Crystal & Space group & Case & Method & Remark & Volume per atom [Å3/atom] & experiment \\
\hline
Mo2Ge & I4/mcm & - & HSE06 & - & 15 & - \\
Zr2PdSi2 & Immm & - & PBEsol & - & 17 & - \\
monoclinic Cs2LaBiTe4 & P2/m, #10 & - & PBEsol & - & 41 & - \\
orthorhombic TiAgB & Cmcm, #63 & -1.2% biaxial strain in the (100) plane & PBEsol & - & 12 & - \\
tetragonal Ag2LaSi2 & P4/mmm, #123 & - & HSE06 & - & 20 & Ag2LaSi2 (I4/mmm): volume = 19.63 Å³/atom (diffraction) \\
ZrS & P4/nmm & - & GFN1-xTB (tight binding) & - & 20 & volume = 19.88 Å³/atom (diffraction) \\
tetragonal BeHg3Te4 & I-42m, #121 & - & HSE06 & - & 31 & - \\
tetragonal Pt2AuCu & P4/mmm, #123 & - & PBEsol & - & 15 & - \\
tetragonal Ag2ZnSnS4 & I-4, #82 & - & r2SCAN & - & 23 & - \\
trigonal Sn2Be2SSe3 & P3m1, #156 & - & PET-OMAD-S (machine-learned potential) & - & 23 & - \\
orthorhombic Cs2PdTe2 & Immm, #71 & - & PBEsol & - & 37 & - \\
Sc2MnRu2Sn & C2/m & - & PBEsol & - & 16 & - \\
half-Heusler ErPtBi & - & - & PET-OMat-S (machine-learned potential) & - & 25 & - \\
Sr2K2NiO2Se2 & I4/mmm & - & MACE-MPA-0 (machine-learned potential) & - & 23 & - \\
monoclinic Cd3Zn2Se4Te & Cm, #8 & - & MACE-MPA-0 (machine-learned potential) & - & 29 & - \\
tetragonal Hf3Ru2Au & P4/mmm, #123 & - & r2SCAN+rVV10 & - & 18 & - \\
trigonal Li2PbF6 & P-31m, #162 & - & SevenNet-0 (machine-learned potential) & - & 12 & - \\
IrRh & P-6m2 & - & PBEsol & - & 14 & - \\
rhombohedral Nb2AlC & R3m, #160 & - & SCAN & - & 14 & - \\
tetragonal VSbO5 & P4/nmm, #129 & - & r2SCAN+D3(BJ) & - & 13 & - \\
orthorhombic La2Se3 & Pnma, #62 & - & MACE-MPA-0+D3(BJ) (machine-learned potential) & - & 27 & - \\
hexagonal TiCoSi & P-62m, #189 & -1.2% uniaxial strain along [11-20] & r2SCAN & - & 13 & - \\
tetragonal Cd5SeTe4 & I-4, #82 & - & LDA & - & 32 & - \\
tetragonal BaCoCu2O4 & P4/mmm, #123 & - & HSE06 & doubtful & 15 & - \\